BaNiC (P-3m1)
functional: r2SCAN meta-GGA
mass per unit volume: 5.72 g cm⁻³
ΔE vs. competing phases: 78 meV per atom
atomisation energy per atom: 4.81 eV/atom
density of states at the Fermi level: 0.51 per eV per atom

LaRhO3 (Pnma)
functional: HSE06 hybrid DFT
mean atomic volume: 12.4 Å3/atom
lab value: volume = 12.43 Å³/atom (294 K, diffraction)

NiV2O6 (P21/c), transition: Néel
functional: HSE06 fit to orders
mean-field Néel temperature T_N from HSE06 energy mapping: 16 K
Curie-Weiss temperature from HSE06 energy mapping: -7 K
spin-wave bandwidth (HSE06, total-energy mapping): 5 meV
spin-wave velocity v_sw from exchange constants fitted to magnetic orders in HSE06: 2.3 km/s
lab value: NiV2O6 (P-1): Curie-Weiss temperature = 6.8 K (for Ni, from a Curie–Weiss fit, on a polycrystal)

Sc2CHF (P-3m1)
functional: r2SCAN+rVV10
incompressibility: 112 GPa

Na2Ni3TiO6 (C2/m)
functional: r2SCAN meta-GGA
ΔH_f: -1.87 eV/atom

Sc3Hf4N8 (C2/m), (010) slab
functional: r2SCAN meta-GGA
surface energy: 1.38 J/m^2

BaCaPb2Sn2 (P-3m1)
functional: r2SCAN meta-GGA
mass per unit volume: 6.72 g cm⁻³
ΔE vs. competing phases: 63 meV per atom
atomisation energy per atom: 3.25 eV/atom
density of states at the Fermi level: 0.04 per eV per atom

YMnB2 (Pnma)
functional: r2SCAN meta-GGA
incompressibility: 118 GPa

Fe8GaGe2 (Immm)
functional: r2SCAN meta-GGA
mass per unit volume: 7.78 g cm⁻³
ΔE vs. competing phases: 97 meV per atom
atomisation energy per atom: 4.35 eV/atom
density of states at the Fermi level: 0.50 per eV per atom

Cu3FeSc4O9 (P-6m2)
functional: r2SCAN+U
incompressibility: 161 GPa

Mg3AgSb3 (P4/nmm)
functional: r2SCAN+rVV10
mass per unit volume: 5.16 g cm⁻³
ΔE vs. competing phases: 159 meV per atom
atomisation energy per atom: 2.62 eV/atom
density of states at the Fermi level: 0.28 per eV per atom

TlBiSnO6 (P312)
functional: r2SCAN meta-GGA
ΔH_f: -1.12 eV/atom

Cs2Cu3TiF12 (R-3m)
functional: r2SCAN+U
ΔH_f: -2.71 eV/atom

Fe2Ru2CuGa7 (C2)
functional: r2SCAN meta-GGA
mean atomic volume: 13.7 Å3/atom

ZrRu2O7 (P2/c)
functional: r2SCAN+rVV10
net magnetic moment μ: 0.00 μB/atom

MoP2 (P63/mmc)
functional: r2SCAN+rVV10
net magnetic moment μ: 0.00 μB/atom

Sb2Te3 (R-3m)
functional: DFT (PBEsol)
mass per unit volume: 6.60 g cm⁻³
ΔE vs. competing phases: -31 meV per atom
density of states at the Fermi level: 0.00 per eV per atom
lab value: density = 6.57 g/cm³

H2Si3CO5 (Fmm2)
functional: r2SCAN+rVV10
mean atomic volume: 15.1 Å3/atom

MoMn3AlAs4 (Pmn21)
functional: r2SCAN+rVV10
ΔH_f: -0.34 eV/atom

Na3CoO(CO3)2 (P-1)
functional: r2SCAN+U
incompressibility: 38 GPa

RhSiSe3Cl (P21/m)
functional: r2SCAN+rVV10
ΔH_f: -0.69 eV/atom

Fe11Ti4O24 (Cc)
functional: r2SCAN+U
largest atom-resolved magnetic moment: 3.93 μB
μ_0M_s: 0.93 T
ferromagnetic stabilization energy relative to the lowest competing magnetic order: -84 meV per magnetic atom

antiperovskite MgCo3C (Pm-3m)
functional: r2SCAN meta-GGA
mean atomic volume: 10.7 Å3/atom

Ni3CoMnGeO8 (R3m)
functional: r2SCAN+U
mass per unit volume: 5.74 g cm⁻³